Simulation summary

Q: What does hybrid DFT (HSE06) give for the orthorhombic RuB2(100) surface (18.5 Å thick film)?
A: The WF is 5.1 eV.

Q: What does DFT (PBEsol) give for the (11-20) surface of MoN2 (P-6m2) (11.5 Å film)?
A: The WF is 3.4 eV.

Q: What does DFT (r2SCAN) give for the F6 Ni1 Pd1(10-10) surface (R-3) (7.1 Å thick film)?
A: The WF is 7.7 eV.

Q: What does hybrid DFT (HSE06) give for the Al5 Cu1 Rh4(110) surface (P4/mmm) (8.4 Å thick film)?
A: The WF is 4.7 eV.

Task: estimate the HISS result for the (010) surface of TiCoNi4Al4 (Cm) (8.1 Å film).
Answer: WF 4.8 eV

Q: What does TM give for the Ca1 F6 W1(001) surface (Fm-3m) (12.6 Å thick film)?
A: The WF is 3.5 eV.

Q: What does DFT (LDA) give for a (110) film of Ca2Sn2AsP (about 12 Å thick, with Sr for the outermost Ca)?
A: The WF is 3.8 eV.

Task: estimate the r2SCAN+SOC result for the Ru1 V4 W1(100) surface (Cmmm) (8.4 Å thick film).
Answer: WF 4.7 eV

Task: estimate the hybrid DFT (HSE06) result for the Pt4 Si1(100) surface (P4/nmm) (3.9 Å thick film).
Answer: WF 5.2 eV

Q: What does HSE03 give for the In2 La4 O1(100) surface (I4/mmm) (4.9 Å thick film)?
A: The WF is 2.5 eV.

Q: What does DFT (PBEsol) give for the Ge3 Y1(100) surface (Cmcm) (6.0 Å thick film)?
A: The WF is 4.3 eV.

Q: What does r2SCAN+rVV10 give for the Al5 Au1 La1 Pt1(100) surface (Imm2) (8.3 Å thick film)?
A: The WF is 4.3 eV.

Task: estimate the SCAN+rVV10 result for the Au3 Sb2(010) surface (Ibam) (22.7 Å thick film).
Answer: WF 4.8 eV

Q: What does DFT (r2SCAN) give for the Ag3 In1 Sn2(010) surface (Cmcm) (8.5 Å thick film)?
A: The WF is 4.5 eV.

Task: estimate the DFT (LDA) result for the Sn(110) surface (Pa-3) (4.2 Å thick film) (remark: doubtful: the cells may differ in a second way, such as a distortion that only some of them made, so their differences needn't come from the stated change).
Answer: WF 4.6 eV
As measured, Sn (I41/amd) has a work function of 4.42 eV.

Q: What does vdW-DF2 give for the Al4 Ca2 Cu1 Pd1(010) surface (Amm2) (10.4 Å thick film)?
A: The WF is 4.0 eV.

Q: What does BEEF-vdW give for a slab model of the (101) surface of Mg2 Sc1 Y3 (thickness ≈ 14 Å, indexed as {301} in the underlying tetragonal cell, In substituted for the outermost Mg)?
A: The WF is 3.6 eV.

Q: What does r2SCAN+D3(BJ)-ATM give for the Rh1 Ta4(110) surface (I4/m) (15.1 Å thick film)?
A: The WF is 4.1 eV.

Task: estimate the hybrid DFT (HSE06) result for the In1 N1 Ti2(11-20) surface (R3m) (6.1 Å thick film).
Answer: WF 3.5 eV

Q: What does hybrid DFT (HSE06) give for the Ba1 S3 Y2(10-10) surface (P-3m1) (3.4 Å thick film)?
A: The WF is 3.7 eV.

Q: What does DFT (PBEsol) give for the Bi1 Pt2 Sn1(11-20) surface (P-6m2) (10.6 Å thick film)?
A: The WF is 4.5 eV.

Q: What does DFT (r2SCAN) give for the (100) surface of SrPt2CuGa (I-4m2) (8.3 Å film)?
A: The WF is 3.6 eV.

Q: What does SOGGA give for a slab model of the (110) surface of Bi1 Ta1 Ti2 (approx. thickness 12 Å, Sb instead of the outermost Bi)?
A: The WF is 4.2 eV.

Task: estimate the DFT (PBEsol) result for the Cs1 S1 Se2 V1(010) surface (P-1) (13.1 Å thick film).
Answer: WF 3.3 eV

Task: estimate the DFT (PBEsol) result for the Ag1 Bi1 In1(001) surface (Immm) (5.9 Å thick film) (remark: doubtful).
Answer: WF 4.2 eV

Q: What does AM05 give for the In1 Pd3 Sn2(100) surface (Cmcm) (12.2 Å thick film)?
A: The WF is 4.2 eV.

Q: What does hybrid DFT (HSE06) give for the (100) surface of Co3Ni (Pmmn) (11.9 Å film) (remark: doubtful: the run may have ended in a false, metastable or unconverged electronic or spin state)?
A: The WF is 4.4 eV.

Task: estimate the DFT (PBEsol) result for the P_Te defect (6-fold site) in a sheet of ordered As2S1.5Te1.5 (1 out of 6) (remark: doubtful).
Answer: WF 5.8 eV

Task: estimate the hybrid DFT (HSE06) result for the (001) surface of Pu2Pt (Pnma) (9.2 Å film).
Answer: WF 3.2 eV

Q: What does DFT (PBEsol) give for the Co2 Sc1(10-10) surface (P63/mmc) (12.4 Å thick film)?
A: The WF is 3.4 eV.

Q: What does DFT (r2SCAN) give for the Ir1 Mg1 P1(100) surface (Pnma) (12.7 Å thick film)?
A: The WF is 4.5 eV.

Task: estimate the BEEF-vdW result for the Hf1 In1 Pd2(110) surface (P4/mmm) (9.5 Å thick film).
Answer: WF 4.4 eV